First-principles data

- Ag2TaNbO6 in R3, -1.5% biaxial strain in the (0001) plane: HSE06 calculated electronic band gap 3.00 eV
- orthorhombic Ga$_{6}$NiFe$_{2}$Y in No. 59: PBE ΔE$_{f}$ -0.36 eV per atom
- Si2GeSn in P-4m2, -1% biaxial strain in the (110) plane: GFN1-xTB (tight binding) (remark: without LO-TO splitting) highest optical phonon frequency at Γ 356 cm⁻¹
- cubic Hg$_{6}$Nb in No. 225: PBEsol calculated density 13.68 g/cm^3, mean nearest-neighbour distance 3.030 Å, cell parameter a 8.571 Å, average distance from the Nb site to its 12 nearest neighbors 3.030 Å
- cubic Cu$_{3}$Ni in No. 221, at the lattice parameters of PtCu$_{3}$: CHGNet 0.3.0 (machine-learned potential) lowest Γ-point phonon frequency excluding acoustic modes (imaginary reported as negative) 86.23 cm⁻¹
- trigonal VMnPAs in No. 156: PBEsol mean density of states in a window of roughly ±0.2 eV centred on E$_{F}$ 0.708 states/eV per atom, mean Fermi speed 2.272 10⁵ m/s, spin polarization near the Fermi level -1.90 %, largest single-site spin moment (m$_{max}$) 1.843 μB
- trigonal CuMnTe$_{2}$ in No. 164, strained +1.5% in shear between [11$\bar{2}$0] and [0001]: PET-OMat-S (machine-learned potential) energy relative to the unstrained structure 0.191 meV per atom, shear component of the stress tensor 0.177 GPa
- Si3Ge5 in Cm, +1.5% biaxial strain in the (001) plane: PBEsol average volume per atom 22.2 Å³/atom
- tetragonal Al$_{4}$Ni$_{3}$Pt in No. 123, ε$_{biax}$ = +2.4% in the (001) plane: LDA average volume per atom 12.1 Å³/atom
- cubic Co$_{21}$B$_{6}$Sb$_{2}$ in No. 225: PBE cell parameter a 10.54 Å; vs measured: a = 10.594 Å (Cr23C6 type (tau))
- MnVO4 in P21/c, +2.4% biaxial strain in the (010) plane, other dimensions held: LDA magnetic moment 0.64 μ_B/atom
- trigonal Zn$_{5}$CdS$_{3}$Se$_{3}$ in No. 156, strained +2.25% in shear between [1$\bar{1}$00] and [11$\bar{2}$0]: PBE calculated electronic band gap 1.07 eV
- Sn2SiGeO8 in Immm: PBEsol electron band mass 0.23 m₀
- trigonal ordered W$_{0.75}$Mo$_{0.25}$SSe in No. 156, -3% biaxial strain in (0001), no Poisson relaxation: PBE+D3(BJ) energy relative to the unstrained structure 30.67 meV per atom, ⟨σ$_{∥}$⟩ (tension positive) -9.186 GPa
- orthorhombic CoMnB$_{2}$ in No. 31: WC magnetic moment 0.49 μ_B/atom; vs measured: Co0.5Mn0.5B (alloy, Pnma): saturation moment per atom 0.4245 μB (VSM)
- trigonal MoNbN$_{2}$ in No. 156: r²SCAN+rVV10 mean density of states in a window of roughly ±0.2 eV centred on E$_{F}$ 0.570 states/eV per atom, mean Fermi speed 3.318 10⁵ m/s